Bi2Te3-type indium(III) telluride was studied in r2SCAN+D4, where its density of states within about 0.2 eV of the Fermi level equals 0.227 states/eV per atom.

Si3CGe2 in P3m1 (+2.25% biaxial strain in the (0001) plane) was studied in SCAN, where its energy relative to the unstrained cell equals 11.62 meV/atom and its mean in-plane stress, positive in tension equals 4.724 GPa.

Within DFT (PBEsol), orthorhombic AuAg₉In₂ in Cmmm, orthorhombic (uniaxial [100] strain of +1.6%) (remark: doubtful) is found to have an energy relative to the unstrained cell of 1.526 meV/atom.

Within TPSS, R8 tin (remark: doubtful: it includes the strain energy of another functional's geometry) is found to have an energy relative to the diamond structure of 36.67 meV/atom.

cubic TlPbBr₃ in Pm-3m, cubic was studied in DFT (r2SCAN), where its volume equals 40.5 Å³/atom.

Within DFT (PBEsol), vacancy-ordered double perovskite rubidium hexabromostannate ((001)-plane biaxial strain: -0.75%) is found to have a volume of 33.1 Å³/atom.

cubic Cr₄GeS₈ in F-43m, cubic (with the lattice vectors of V₄GeS₈) was studied in DFT (PBE), where its net magnetic moment equals 0.85 μB/atom.

Within DFT (PBEsol), monoclinic ordered Sc₀.₈In₀.₂N in C2/m, monoclinic is found to have a volume of 11.5 Å³/atom.

As measured, unstrained LaTaO4 (Cmc21) has a volume of 13.63 Å³/atom (diffraction). Within MACE-MPA-0 (machine-learned potential), orthorhombic lanthanum tantalate ((001)-plane biaxial strain: -1.2%) is found to have a volume of 13.9 Å³/atom.

monoclinic CrNbAs₂Cl₂ in P2/m, monoclinic was studied in DFT (PBEsol), where its net magnetic moment equals 0.00 μB/atom.

rhombohedral Cs₂LiLuCl₆ in R-3m, rhombohedral (uniaxial [11-20] strain of +2.4%) was studied in rSCAN, where its mean electron effective mass equals 1.20 m_e.

polydymite (trinickel tetrasulfide) was studied in DFT (r2SCAN), where its density of states within about 0.4 eV of the Fermi level equals 0.587 states/eV per atom.

tetragonal Pb₂SnTiO₆ in I4/m, tetragonal ((100)-plane biaxial strain: -2%) was studied in DFT (PBE), where its energy relative to the unstrained cell equals 10.04 meV/atom and its mean in-plane stress, positive in tension equals -6.058 GPa.

Within DFT-LDA, tetragonal ordered Hg₀.₅Mg₀.₅Se₀.₅Te₀.₅ in P4/mmm, tetragonal is found to have a formation energy of -0.54 eV/atom.

trigonal Hf₃Ta₂Se₈Te₂ in P3m1, trigonal was studied in DFT-LDA, where its density of states within about 0.4 eV of the Fermi level equals 0.397 states/eV per atom.

Within PW91, orthorhombic mercury thiogallate (HgGa₂S₄) in Aem2, orthorhombic (remark: doubtful) is found to have a hole mass (harmonic mean over directions) of 0.949 m_e.